According to GGA-PBE, a (001) film of HfZrO4 (about 7 Å thick ({100} on the underlying tetragonal axes), with Se for the outermost O) (remark: doubtful) has an E_vac − E_F of 3.9 eV.
According to DFT-LDA, a (11-20)-oriented In₂NP surface [P3m1] (t_film = 3.8 Å) has an ionization potential (IP) of 5.6 eV.
According to GGA-PBE, an In_{Pb} center (next to 4 S and 2 Te) in Pb₆S₃SeTe₂ [P2/m] (1/12 substitution) has a unit-cell parameter a of 7.592 Å, a cell parameter along the b axis of 4.417 Å, a length of lattice vector c of 10.80 Å, an average distance from the dopant site to its 6 nearest neighbors of 3.107 Å and a volume change per atom of -0.610 %.
According to GGA-PBE, L10 PdPt has a density of states N(E) averaged over approximately E_F ± 0.4 eV of 1.584 states/eV per atom and a ΔH_mix from the Fm-3m end members Pd and Pt of -24.37 meV atom⁻¹.
According to GGA-PBEsol, magnesium hafnium tin oxide (Mg₂HfSnO₆) [R3] has a crystallographic density D_x of 6.532 g/cm3, an avg. NN distance r_NN of 2.034 Å, a unit-cell parameter a of 5.250 Å, a length of lattice vector c of 14.12 Å and a mean interatomic distance between magnesium and its 3 nearest neighbouring atoms of 2.043 Å.
According to GGA-PBE, Hg substituting for Al in zinc-blende AlAs [F-43m] (1 in 27) has a unit-cell parameter a of 5.751 Å, an average distance from the dopant site to its 4 nearest neighbors of 2.634 Å and a volume change per atom of 0.793 %.
According to GGA-PBEsol, the (11-20) surface of barium hafnium nitride (BaHfN₂) [R3m] (t_film = 9.1 Å) has a calculated VBM–CBM gap of 0.4 eV. Measurements on bulk BaHfN2 (P4/nmm) find a band gap of 2.17 eV (polycrystal, optical absorption edge).
According to HSEsol, ordered AlP₀.₅As₀.₂₅Sb₀.₂₅ [R3m] has a calculated VBM–CBM gap of 0.8 eV.
At the GGA-PBE level, KRb₂AgCr₂O₈ [P-3m1] shows an ω_max(Γ) of the simulation cell of 957.2 cm^-1 and an E_mix (ref. K₃AgCr₂O₈ and Rb₃AgCr₂O₈, both P-3m1) of 8.610 meV atom⁻¹.
At the GGA-PBE level, Ga₃NPAs [P3m1] shows a density of states N(E) averaged over approximately E_F ± 0.2 eV of 0.088 states/eV per atom, a modulus of rigidity (Hill average) of 42.31 GPa, a Hill-averaged Young's modulus of 108.2 GPa, a C11 of 132.9 GPa, a C12 of 58.13 GPa and a C13 of 43.87 GPa.
At the RPBE level, a thin film exposing the (010) face of intermetallic TiRe (roughly 9 Å in thickness, a {110} face of the cubic parent, outermost titanium substituted with hafnium) shows a density of states N(E) averaged over approximately E_F ± 0.2 eV of 1.086 states/eV per atom.
According to GGA-PBEsol, monoclinic HfO₂ has a unit-cell parameter a of 5.099 Å, a cell parameter along the b axis of 5.174 Å and a length of lattice vector c of 5.265 Å. In the lab, HfO2 (P21/c) shows a = 5.117, b = 5.175, c = 5.291 Å (on the paper's own axes).